First-principles data

We ran GGA-PBEsol on Pb₄SSeTe₂ (space group C2/m, no. 12) and found that its theoretical band gap is 0.3 eV.

When Pb3Ti2SnO9 (space group P4mm) (-0.8% biaxial strain in the (001) plane) is calculated with HSE06, the theoretical smallest direct gap is 3.657 eV.

When Zr3SiO8 (space group P-43m) (+3.6% uniaxial strain along [110]) is calculated with r²SCAN, the theoretical smallest direct gap is 4.134 eV.

Experimentally, SiC (3C, F-43m) has a smallest direct gap of 6.0 eV (298 K). We ran rSCAN on 4H-SiC (space group P63mc) (started as P63mc (form 1)) and found that its theoretical smallest direct gap is 3.783 eV.

Measurements on HfC (Fm-3m) find a bulk modulus of 241 GPa (298 K). When HfC (space group P6₃/mmc, no. 194) (started as wurtzite) is calculated with PET-MAD-S 1.6 (machine-learned potential), the bulk modulus is 171 GPa.

When ZrSi₃O₈ (space group Fmm2, no. 42) (-1.5% biaxial strain in the (100) plane) is calculated with r²SCAN, the volume is 20 Å³ per atom.

When Fe2Pt3Ni3 (space group Cmmm) (at 15 GPa) is calculated with MACE-MPA-0 (machine-learned potential), the volume is 12 Å³ per atom.

We ran LDA on KLiTaNbO6 (space group R3) and found that its volume is 12 Å³ per atom.

We ran r²SCAN on PdPtNi₆ (space group Pmm2, no. 25) and found that its theoretical band gap is 0.0 eV.

When Ti₄S₂Se₃Te₃ (space group P3m1, no. 156) is calculated with GGA-PBE (remark: doubtful: it includes the strain energy of another functional's geometry), the energy of formation is -0.9 eV per atom.

Experiment gives PbS0.5Se0.5 (alloy, Fm-3m) a band gap of 0.33 eV (300 K). When Pb2SSe (space group R-3m) is calculated with GGA-PBE, the theoretical smallest direct gap is 0.464 eV.

When RuIr (space group P4/mmm, no. 123) (+1.5% shear strain between [001] and [110]) is calculated with revPBE, the lowest optical phonon at the zone centre (negative if imaginary) is 131.5 cm⁻¹.

When Hg₂Ge₂N₃Cl₃ (space group R3, no. 146) is calculated with HSE06@PBE, the theoretical band gap is 1.3 eV.

We ran r²SCAN on MgZnO2 (space group C2/m) and found that its lattice constant a is 9.943 Å, its lattice constant b is 2.999 Å, its lattice constant c is 5.183 Å, its density is 5.312 g/cm³, its mean distance to the nearest neighbour is 2.108 Å and its β of the conventional cell is 100.0 °.

When Pb2GaVO6 (space group Pmm2) is calculated with SevenNet-l3i5 (machine-learned potential), the volume is 14 Å³ per atom.

We ran GGA-PBEsol on perovskite-type RbNbO₃ (space group Amm2, no. 38) and found that its shear modulus (Hill average) is 51.54 GPa, its Young's modulus (Hill average) is 133.2 GPa, its Poisson's ratio (Hill average) is 0.292, its longitudinal speed of sound in a polycrystal is 5.599 km/s and its transverse speed of sound in a polycrystal is 3.035 km/s.

When HfNb2N3 (space group C2/m) is calculated with WC (remark: doubtful: it includes the strain energy of another functional's geometry), the energy of formation is -1.4 eV per atom.

When Co₂Au₃In₃ (space group P3m1, no. 156) (+1.5% uniaxial strain along [0001]) is calculated with rVV10, the net moment is 0.4 μB per atom.

When NbPdGe (space group P4/nmm, no. 129) is calculated with PET-OMat-S (machine-learned potential), the volume is 17 Å³ per atom.

When BaCaTi₂O₆ (space group I4̄2m, no. 121) (+1.2% biaxial strain in the (100) plane) is calculated with PET-MAD-S 1.6 (machine-learned potential), the volume is 12 Å³ per atom.

When an atomically thin sheet of Sc₂SSeTe is calculated with GGA-PBEsol, the electron affinity is 4.6 eV.

We ran optB88-vdW on Pb2TiHfO6 (space group Pmm2) (-1% biaxial strain in the (001) plane) (remark: doubtful) and found that its mean electron mass is 1.09 electron masses.

When AgNiAu₂ (space group Pmm2, no. 25) (at 16 GPa) is calculated with r²SCAN, the density of states within about 0.2 eV of the Fermi level is 0.622 states/eV per atom and the mean Fermi velocity is 4.392 10⁵ m/s.

We ran GGA-PBE on AsNiO3 (space group R-3c) (remark: not the ground state) and found that its density of states within about 0.2 eV of the Fermi level is 0.353 states/eV per atom, its spin polarisation near the Fermi level is -54.60 % and its largest spin moment on one atom is 1.309 μB.